formula  symmetry  case  functional  remark  result  measured
monoclinic ordered Sc2Si0.5Ge0.5Te  #10  -  AM05  -  atomic volume 22.5 Å^3/atom  -
Hf2V2C3  C2/m  -  MACE-MPA-0 (machine-learned potential)  without LO-TO splitting  highest phonon wavenumber at q = 0 (without LO–TO splitting) 665 1/cm  -
δ-tantalum mononitride  #225  at 5 GPa  optB88-vdW  -  atomic volume 10.6 Å^3/atom  TaN (P6/mmm) at ambient pressure: volume = 11.28 Å³/atom (diffraction)
CoNi3Si8  Cmmm  +2.25% biaxial strain in the (010) plane  r²SCAN  -  average DOS within approximately ±0.4 eV of the Fermi level 0.176 states/eV per atom; mean in-plane stress σ∥ (positive = tensile) 4.420 GPa  -
L21 MnFe2Si  -  +3% biaxial strain in the (001) plane  LDA+SOC  -  average DOS within approximately ±0.2 eV of the Fermi level 0.834 states/eV per atom; largest on-site spin moment 2.293 Bohr magnetons; maximum absolute local orbital moment 0.018 Bohr magnetons  -
Sr2CdZnO2S2  P3m1  -  LDA+U  -  me* 0.26 m_e  -
trigonal Ta4Nb5  #164  -  HSE06  -  atomic volume 17.9 Å^3/atom  -
Ga2Se2Te  I41md  +1.5% biaxial strain in the (001) plane  GGA-PBEsol  -  me* 0.37 m_e  -
rhombohedral LiAl2NbO6  #146  -  GGA-PBEsol  -  ΔEf -2.83 eV per atom  -
rhombohedral LiCuPb2Cl6  #146  -  GGA-PBEsol  -  atomic volume 25.5 Å^3/atom  -
orthorhombic MnRhPtNi  #47  -  GGA-PBEsol  -  ΔEf -0.17 eV per atom  -
orthorhombic SrCd6ZnAg3  #38  at 2 GPa  r²SCAN+D3(BJ)-ATM  -  atomic volume 21.1 Å^3/atom  -
FeSi2C6P6  P-31m  -  LDA  doubtful: it includes the strain energy of another functional's geometry  ΔEf 1.21 eV per atom  -
KZnCl3  Pm-3m  -  HSE06  -  computed min. direct gap 3.509 eV; GH 18.88 GPa; Hill Young's modulus EH 48.77 GPa; C11 61.79 GPa; C12 27.54 GPa; C44 20.16 GPa  -
hexagonal NbNi3  #194  -  r²SCAN  -  ΔEf -0.27 eV per atom  NbNi3 (δ): formation enthalpy = -130 kJ/mol
trigonal ordered MoSSe0.5Te0.5  #156  -2% biaxial strain in the (0001) plane  LDA  -  mh* (harmonic average over directions) 1.356 m_e  -